Compound	Symmetry	Case	experiment	Functional	Remark	Result
half-Heusler ZrCoSb	-	-	-	DFT (r2SCAN)	-	calculated least direct gap 1.96 eV
rock-salt SrTe	Fm-3m	-	-	revTPSS	-	isotropic shear modulus 21.3 GPa; isotropic Young's modulus 52.7 GPa; isotropic Poisson's ratio 0.237; elastic constant C11 81.1 GPa; elastic constant C12 9.6 GPa; elastic constant C13 9.6 GPa
Ba<sub>4</sub>B<sub>11</sub>O<sub>20</sub>F	Cmc2<sub>1</sub>	-	a = 18.811, b = 10.715, c = 8.603 Å (296 K, diffraction, on the paper's own axes)	vdW-DF-cx	-	lattice constant a 18.877 Å; lattice constant b 10.662 Å; lattice constant c 8.610 Å
cubic Sc<sub>2</sub>O<sub>3</sub>	-	-	band gap = 5.7 eV	PBE+D3	-	calculated least direct gap 3.90 eV
Mg<sub>48</sub>Si<sub>34</sub>O<sub>85</sub>(OH)<sub>62</sub>	Pm	-	-	r2SCANh	-	volume 10.0 Å³/atom
kagome-staircase Ni<sub>3</sub>V<sub>2</sub>O<sub>8</sub>	-	-	band gap = 2.35 eV (Kagome staircase, commensurate antiferromagnetic state, single crystal, 1.6 K, optical absorption)	r2SCAN+D3	-	calculated band gap 2.01 eV
ErPO4	I41/amd	-	formation enthalpy = -1985 kJ/mol (powder, 298 K, oxide-melt drop solution calorimetry)	optB86b-vdW	-	formation energy -3.20 eV/atom
UO2	Fm-3m	-	shear modulus = 85 GPa, Young's modulus = 220 GPa (300 K), Poisson's ratio = 0.319 (cubic, polycrystal, 293 K, isotropic average from single-crystal data), C11 = 395 GPa (single crystal), C12 = 121 GPa (fluorite, single crystal)	revPBE	-	isotropic shear modulus 81.7 GPa; isotropic Young's modulus 214 GPa; isotropic Poisson's ratio 0.310; elastic constant C11 358 GPa; elastic constant C12 104 GPa; elastic constant C13 104 GPa
L21 Pd<sub>2</sub>TiSn	-	-	-	optB86b-vdW	-	formation energy -0.61 eV/atom
chalcopyrite AgFeSe2	I-42d	-	-	optB86b-vdW	-	volume 23.4 Å³/atom
alpha-SbO<sub>2</sub>	-	-	volume = 12.81 Å³/atom (diffraction)	PET-MAD (a learned potential that was trained on r2SCAN), at its own relaxed structure and not DFT's	-	volume 13.1 Å³/atom
AgBiP2Se6	R-3	on the r2SCAN+rVV10 structure	band gap = 1.4 eV (powder, 295 K, diffuse reflectance)	G₀W₀@HSE06	-	calculated band gap 2.38 eV
chalcopyrite AgGaSe2	I-42d	-	a = 5.99 Å (298 K)	r2SCAN+D3	-	lattice constant a 5.986 Å; lattice constant c 10.917 Å
BaV<sub>2</sub>O<sub>6</sub>·H<sub>2</sub>O	P2<sub>1</sub>2<sub>1</sub>2<sub>1</sub>	-	-	rVV10	-	bulk modulus 36 GPa
Sr<sub>3</sub>Ga<sub>3</sub>TaSi<sub>2</sub>O<sub>14</sub>	P321	-	-	DFT (PBEsol)	-	formation energy -2.74 eV/atom
Na<sub>2</sub>MnGe<sub>2</sub>Se<sub>6</sub>	I4/mcm	-	-	r2SCAN+D4	in its own antiferromagnetic order	net magnetic moment 0.00 μB/atom